Simulation summary

[PW91] EuTiO3 [Pm-3m]: largest atomic spin magnetic moment = 6.616 μB
[MACE-MPA-0 (machine-learned potential)] Al4 Pt1 [Ccce] (remark: without LO-TO splitting): highest-frequency Γ mode without LO–TO splitting = 330 cm-1
[DFT (PBE)] Be2 Ge1 Li1 Si1 [P4/nmm], (001) biaxial strain, ε_∥ = -1.5%, ε_⊥ = 0 (remark: doubtful): electronic DOS in a window of about ±0.2 eV centered on the Fermi energy = 0.205 states/eV per atom
[DFT (r2SCAN)] PbH2GeO4 [I-42d]: directional harmonic mean hole mass ⟨1/m_h*⟩⁻¹ = 1.922 m₀
[DFT (PBEsol)] Al2PAs [F-43m]: V/N = 22 Å³ per atom
[rev-vdW-DF2] ordered SnS0.5Se0.25Te0.25 [Pm]: calculated direct gap E_g,dir = 0.777 eV
[hybrid DFT (HSE06)] phoenicochroite (CrPb2O5), uniaxially strained by +1.6% along [100]: calculated band gap E_g = 2.7 eV; vs experimental value: CrPb2O5 (C2/m): band gap = 2.4 eV (film, spectral photoconductivity)
[GLLB-SC] K4CdP2 [R-3m], +2% uniaxial strain along [0001]: calculated band gap E_g = 3.0 eV
[DFT (PBEsol)] Li2VNbO6 [P4/m], on the lattice of Li2TaNbO6 (remark: doubtful): electron effective mass m* = 0.46 m₀
[DFT (PBEsol)] gallium orthoniobate (GaNbO4) [I-4m2]: V/N = 12 Å³ per atom; vs experimental value: GaNbO4 (C2): volume = 12.59 Å³/atom (diffraction)
[RPBE] ordered Cd0.25Zn0.75O, atomically thin sheet (remark: doubtful): electron affinity (EA) = 3.7 eV
[DFT (PBEsol)] Fe2 Ni4 Pd1 Pt1 [Pmmm]: net spin moment = 1.1 μB per atom
[AM05] ordered In0.5Al0.25Ga0.25As0.75Sb0.25 [Amm2], Amm2 site ordering, fraction of unlike pairs = 100% (remark: doubtful: it includes the strain energy of another functional's geometry): ΔE_f = -0.2 eV/atom
[DFT (PBE)] Be1 Cd2 Hg1 S4 [Pm] (remark: without LO-TO splitting): highest-frequency Γ mode without LO–TO splitting = 518 cm-1
[PET-OMat-S (machine-learned potential)] Bi1 Mn1 Na1 [P4/nmm], (110)-plane biaxial strain: +1.5%: energy relative to the unstrained structure = 1.367 meV atom⁻¹, mean in-plane stress (negative in compression) = 0.499 GPa
[DFT (r2SCAN)] hcp erbium metal (remark: not the ground state): electronic DOS in a window of about ±0.2 eV centered on the Fermi energy = 5.443 states/eV per atom, mean Fermi speed = 0.585 10⁵ m/s, spin polarization ratio near the Fermi energy = -82.01 %, largest atomic spin magnetic moment = 3.212 μB; vs experimental value: ordered moment = 9 μB (hcp, for Er, neutron diffraction)
[MACE-MPA-0 (machine-learned potential)] spinel MnFe2O4 [Fd-3m]: V/N = 12 Å³ per atom; vs experimental value: volume = 10.96 Å³/atom (diffraction)
[PET-OMat-S (machine-learned potential)] Cr1 N6 Nb3 Ti2 [P3m1], uniaxially strained by -2% along [11-20]: V/N = 10 Å³ per atom
[HSE06@PBE] PbSnO3 [R32]: calculated direct gap E_g,dir = 2.562 eV; vs experimental value: PbSnO3 (Fd-3m): band gap = 2.8 eV (powder, UV-vis diffuse reflectance)
[hybrid DFT (HSE06)] Mn1 O3 Sb1 [C2/c], antiferromagnetic order between adjacent (100) planes: calculated direct gap E_g,dir = 2.459 eV, largest atomic spin magnetic moment = 3.741 μB
[PBE+U] LiFe3O2F6 [P21/c]: ΔE_f = -2.5 eV/atom
[DFT (LDA)] Au1 Cl4 Ga1 [C2/m] (remark: doubtful): directional harmonic mean hole mass ⟨1/m_h*⟩⁻¹ = 3.052 m₀
[PET-OMat-S (machine-learned potential)] O6 Ti1 V3 [R3]: isotropic shear modulus μ (Hill approximation) = 67.28 GPa, isotropic Young's modulus in the Voigt–Reuss–Hill (VRH) scheme = 180.3 GPa, C11 = 288.8 GPa, C12 = 155.4 GPa, C13 = 137.8 GPa, C33 = 259.0 GPa
[DFT (PBE)] orthorhombic perovskite barium titanium oxide, (010)-plane biaxial strain: -3%: longest Ba–neighbour distance in the first coordination sphere = 2.969 Å, ε_⊥ (normal to the (010) plane) = 1.384 %
[RPBE] CuAu-ordered GaAlN2 [P-4m2], -1% biaxial strain in the (001) plane: energy relative to the unstrained structure = 1.823 meV atom⁻¹, mean in-plane stress (negative in compression) = -2.645 GPa
[DFT (LDA)] Al2 C4 Ta5 Ti1 [P3m1], uniaxial ε_[11-20] = -2.4%, ε_⊥ = 0: calculated band gap E_g = 0.0 eV
[hybrid DFT (HSE06)] Fe1 O2 Zn1 [P4/mmm]: largest atomic spin magnetic moment = 3.559 μB
[MACE-MPA-0+D3(BJ) (machine-learned potential)] ordered In0.5Ga0.5AlS3 [R3]: lowest zone-centre optic mode frequency (negative when imaginary) = 85.01 cm-1
[DFT (r2SCAN)] cubic perovskite yttrium monoaluminate: electron effective mass m* = 0.47 m₀
[DFT (PBE)] beta′-TaRu, (001)-plane biaxial strain: -2%: lattice parameter along the a axis = 2.998 Å, cell length c = 3.505 Å, density ρ = 14.86 g/cm^3, mean NN distance = 2.751 Å, minimum first-shell coordination distance d_min of Ta = 2.751 Å, longest Ta–neighbour distance in the first coordination sphere = 3.505 Å; vs experimental value: unstrained TaRu (L1_0, P4/mmm): density = 14.83 g/cm³; unstrained TaRu (P4/mmm): a = 3.053, c = 3.389 Å (diffraction)
[optB88-vdW] Co1 O4 Ti2 [Fd-3m]: electronic DOS in a window of about ±0.4 eV centered on the Fermi energy = 0.693 states/eV per atom, spin polarization ratio near the Fermi energy = -63.88 %, largest atomic spin magnetic moment = 2.150 μB
[DFT (PBE)] NiAs-type aluminium phosphide, (0001) biaxial strain, ε_∥ = +1%, ε_⊥ = 0: electronic DOS in a window of about ±0.2 eV centered on the Fermi energy = 0.158 states/eV per atom, mean Fermi speed = 6.032 10⁵ m/s, energy relative to the unstrained structure = 2.535 meV atom⁻¹, mean in-plane stress (negative in compression) = 2.262 GPa